Simulation summary

Within HSE06, GdYPt2Bi2 (R3m) is found to have a computed energy band gap of 0.00 eV. Within LAK, Au₄NCl (I4̄m2) is found to have a computed energy band gap of 0.00 eV. Within LAK, NaBiTe₂ (R3̄m) is found to have a computed energy band gap of 1.56 eV. Within HSE06, ordered Sc₀.₅Al₀.₅N (P4/mmm) is found to have a computed energy band gap of 1.82 eV. Within LDA, SrHfSi3O9 (P-6c2) is found to have a computed energy band gap of 4.64 eV. Within LDA, GaAl₂BSb₄ (Pmm2) is found to have a computed energy band gap of 0.26 eV. Within LAK, orthorhombic Ti₃Sn is found to have a computed energy band gap of 0.00 eV. Within LDA, GaAlO₃ (R32) is found to have a computed energy band gap of 4.14 eV. When GaAlO3 (alloy, R-3c) is measured, the band gap is 6.45 eV (film, XPS energy-loss onset). Within optB86b-vdW, CuAl₅ (P3̄m1) (-4.5% strain along [0001], no Poisson relaxation) is found to have a computed energy band gap of 0.00 eV. Within PBE0@PBE, Ga₇AlP₃As₅ (Cm) is found to have a computed energy band gap of 2.45 eV. molybdenum mononitride (P6₃/mmc) ([112̄0], [11̄00] shear strain component = +4.5%) was studied in PBE, where its computed energy band gap equals 0.00 eV. Experimentally, unstrained MoN (P63mc) has a band gap of 0 eV (a metal, no gap). Within vdW-DF, Ir₂Ag₃Cu₁₁ (P3m1) is found to have a computed energy band gap of 0.00 eV. Within HSE06@PBE, strontium aluminum tantalate (P4/mmm) (at 8 GPa) is found to have a computed energy band gap of 2.89 eV. Rh₂Sb (Fm3̄m) was studied in PBEsol, where its computed energy band gap equals 0.00 eV. NaBaLaTeO₆ (F4̄3m) was studied in PBE, where its computed energy band gap equals 2.80 eV. TiMoN (Imma) (+1% uniaxial strain along [010]) was studied in PBEsol, where its computed energy band gap equals 0.00 eV.